DFT results

## Lu$_2$Si$_3$O$_3$N$_4$ in P$\bar{4}$2$_1$m, tetragonal
an estimate of Ce³⁺'s light (PBEsol ΔSCF and a learned potential's force constants, scaled to measurement) results
estimated E$_{em}$ (Ce³⁺, 5d→4f): 2.54 eV

## Fe$_2$Al$_2$Ge in C2/m, monoclinic
r²SCAN results
magnetic moment: 0.00 μ_B/atom

## PdAu$_2$Se in Cmcm, orthorhombic
r²SCAN results
magnetic moment: 0.00 μ_B/atom

## NaTaN$_2$ in R$\bar{3}$m, rhombohedral
RPA on RPBE's orbitals, for r2SCAN's lowest face results
γ$_{RPA}$: 0.99 J/m2